Simulation summary

* TaCr₃Ag₂S₈ (P2/m, monoclinic), neutral hydrogen at an interstitial site (Hᵢ), 28-atom supercell: DFT-HSE06 (remark: not the ground state) computed largest eigenvalue gap in the neighborhood of the Fermi level 1.091 eV, computed energy of the lowest unoccupied state relative to the highest occupied state 1.091 eV, total spin magnetic moment of the cell 19 μB, highest spin moment of any atom 3.063 μB
* Mg2Zn5FeSe4Te4 (Cm), close pair: DFT-HSE06 computed largest eigenvalue gap in the neighborhood of the Fermi level 1.636 eV, computed energy of the lowest unoccupied state relative to the highest occupied state 1.636 eV, total spin magnetic moment of the cell 8 μB, highest spin moment of any atom 3.620 μB
* NbTaSnO₆ (Cm, monoclinic): DFT-HSE06 computed largest eigenvalue gap in the neighborhood of the Fermi level 3.325 eV, computed energy of the lowest unoccupied state relative to the highest occupied state 3.325 eV
* ordered In₀.₆Al₀.₄As (I-4m2, tetragonal), substitutional silicon on the indium site (SiIn) (site 2 of 2), 1-in-9 replacement: DFT-r2SCAN computed largest eigenvalue gap in the neighborhood of the Fermi level 0.858 eV, computed energy of the lowest unoccupied state relative to the highest occupied state 0.000 eV
* Zn₂MgSe₂Te (P3m1, trigonal), neutral tellurium vacancy defect (VTe) (next to 4 Zn), 48-atom supercell: DFT-HSE06 computed largest eigenvalue gap in the neighborhood of the Fermi level 1.256 eV, computed energy of the lowest unoccupied state relative to the highest occupied state 1.256 eV
* TlInTiF6 (Cm), Cl substituting for F (site 3 of 4), 1 in 24: r2SCAN0 (remark: doubtful: the cell isn't fully relaxed) computed largest eigenvalue gap in the neighborhood of the Fermi level 4.335 eV, computed energy of the lowest unoccupied state relative to the highest occupied state 4.335 eV
* BaLaCuTe3 (Pnma): GW (G0W0 from r2SCAN) computed largest eigenvalue gap in the neighborhood of the Fermi level 1.345 eV, computed energy of the lowest unoccupied state relative to the highest occupied state 1.345 eV
* K₃OBr (P4/mbm, tetragonal), neutral bromine vacancy defect (VBr), 30-atom supercell: evGW@r2SCAN (remark: doubtful) computed largest eigenvalue gap in the neighborhood of the Fermi level 1.827 eV
* ferroelectric LiTaO3 (R3c), Ca substituting for Li, 1 in 8: DFT-HSE06 (remark: doubtful: the k-mesh, or the interpolation on it, may be too coarse) computed largest eigenvalue gap in the neighborhood of the Fermi level 4.613 eV, total spin magnetic moment of the cell 1 μB, highest spin moment of any atom 0.183 μB [experimental value: undoped LiTaO3 (R3c): band gap = 4.8 eV]
* ilmenite cadmium metastannate (R-3, rhombohedral), substitutional strontium on the cadmium site (SrCd), 1-in-8 replacement: TASK computed largest eigenvalue gap in the neighborhood of the Fermi level 2.906 eV, computed energy of the lowest unoccupied state relative to the highest occupied state 2.906 eV [experimental value: undoped CdSnO3 (ilmenite, R-3): band gap = 3.07 eV]
* β′-molybdenum trioxide (P2₁/c, monoclinic), substitutional yttrium on the molybdenum site (YMo) (site 2 of 2), 1-in-8 replacement: DFT-HSE06 computed largest eigenvalue gap in the neighborhood of the Fermi level 1.246 eV, computed energy of the lowest unoccupied state relative to the highest occupied state 0.916 eV, highest spin moment of any atom 0.655 μB [experimental value: undoped MoO3 (α, orthorhombic): band gap = 3.0 eV (bulk, approximate value)]
* copper cadmium tin sulfide (Pmn2₁, orthorhombic): DFT-HSE06 (remark: doubtful) computed largest eigenvalue gap in the neighborhood of the Fermi level 1.277 eV [experimental value: Cu2CdSnS4 (stannite, I-42m): band gap = 1.29 eV (direct)]
* BiAgOSe (P4/nmm, tetragonal), neutral bismuth vacancy defect (VBi), 32-atom supercell: DFT-HSE06 (remark: doubtful: the run may have ended in a false, metastable or unconverged electronic or spin state) computed largest eigenvalue gap in the neighborhood of the Fermi level 1.198 eV [experimental value: undoped BiAgOSe (P4/nmm): band gap = 0.96 eV (powder, optical characterization)]
* Zn₅HgTe₆ (R3, rhombohedral), substitutional arsenic on the tellurium site (AsTe) (site 2 of 4), 1-in-12 replacement: DFT-HSE06 computed largest eigenvalue gap in the neighborhood of the Fermi level 1.603 eV, computed energy of the lowest unoccupied state relative to the highest occupied state 0.000 eV
* In₆SSe₈ (Cm, monoclinic): HISS computed largest eigenvalue gap in the neighborhood of the Fermi level 1.456 eV, computed energy of the lowest unoccupied state relative to the highest occupied state 1.456 eV
* molybdenum oxytrichloride (C2, monoclinic): SCAN0 (remark: doubtful) computed largest eigenvalue gap in the neighborhood of the Fermi level 2.803 eV